Simulation summary

According to r²SCAN+U, magnesium chromate(VI) (space group Cmcm) has a calculated least direct gap of 2.76 eV.
According to r²SCAN, K2Na2SiO4 (space group P-1) has a calculated least direct gap of 3.90 eV.
At the HSE06 level, layered perovskite K₂La₂Ti₃O₁₀ shows a calculated least direct gap of 3.75 eV.
According to HSE06, Cs₂AgInI₆ (space group Fm3̄m) has a calculated least direct gap of 0.17 eV.
According to HSE06, scheelite-type rubidium metaperiodate has a calculated least direct gap of 4.58 eV.
At the r²SCAN level, BeSiO₃ (space group I4̄2d) shows a calculated least direct gap of 6.29 eV.
At the HSE06 level, KWF₇ (space group R3m) shows a calculated least direct gap of 6.55 eV, a density of 3.27 g/cm³ and an energy above competing phases of 6 meV/atom.
At the HSE06 level, AgTaCl₆ (space group R3̄) shows a calculated least direct gap of 3.07 eV.
At the PBE level, 1T-ZrS2 (space group P-3m1) shows a calculated least direct gap of 1.69 eV.
According to r²SCAN, neodymium scandium oxide (space group Cmcm) (remark: 4f levels left out) has a calculated least direct gap of 2.80 eV. In the lab, NdScO3 (Pnma) shows an optical gap of 5.52 eV (extrapolated as a direct edge, at an unstated temperature, by spectroscopic ellipsometry, on a film).
According to HSE06, KNaPtAs₂ (space group P2₁/c) has a calculated least direct gap of 1.55 eV.
According to HSE06, NaNd₂RuO₆ (space group P2₁/c) (remark: 4f levels left out) has a calculated least direct gap of 2.88 eV.
According to HSE06, CaMn₂F₆ (space group C2/m) has a calculated least direct gap of 5.83 eV.
At the HSE06 level, Na₈La₂O₄(O₂)₃ (space group R3m) shows a calculated least direct gap of 4.08 eV.
According to HSE06, Ca₂Be₂AsP₃ (space group Pm) has a calculated least direct gap of 0.21 eV.
At the HSE06 level, caesium hydroxide (space group P4mm) shows a calculated least direct gap of 5.41 eV.